Computed values

With MACE-MPA-0+D3(BJ) (machine-learned potential), we obtain for In2O2BrI in P4mm a mean atomic volume of 21 Å³ per atom.

Calculations on Zr2C in R-3m with PET-OMat-S (machine-learned potential) yield a mean atomic volume of 17 Å³ per atom.

With LDA, we obtain for MgGeN2 in P3m1, trigonal a mean atomic volume of 12 Å³ per atom.

With PBEsol, we obtain for Al2InAs3 in P3m1, trigonal a mean atomic volume of 25 Å³ per atom.

Calculations on SnO in Pmn21, orthorhombic (ε_biax = -1% in the (010) plane) with LDA yield a mean atomic volume of 17 Å³ per atom. When unstrained SnO (P4/nmm) is measured, the volume is 17.48 Å³/atom (diffraction).

With PET-OMAD-S (machine-learned potential), we obtain for Nb2Si3C5 in R3m, rhombohedral (-1% [0001] uniaxial strain) a mean atomic volume of 12 Å³ per atom.

With revPBE, we obtain for SnHfSr2O6 in Fm-3m, cubic a mean atomic volume of 14 Å³ per atom.

With Tersoff (force field), we obtain for Ge3Si in R3m, rhombohedral (ε_biax = -2% in the (10-10) plane) a mean atomic volume of 21 Å³ per atom.